Simulation summary

We ran DFT-r2SCAN on cubic perovskite barium metatitanate (remark: without LO-TO splitting) and found that its top zone-centre optical mode is 470 cm^-1. Experimentally, BaTiO3 (tetragonal perovskite, P4mm) has a highest zone-centre phonon of 520 cm⁻¹ (powder, 300 K, Raman spectroscopy).
When tungsten hemicarbide (space group Pbcn, #60) (+1.6% strain applied along the [001] axis) is calculated with DFT-PBE, the electronic density of states near the Fermi level (within about 0.4 eV) is 0.489 states/eV per atom, the strain energy is 3.654 meV per atom and the axial stress under uniaxial loading (tensile positive) is 6.072 GPa.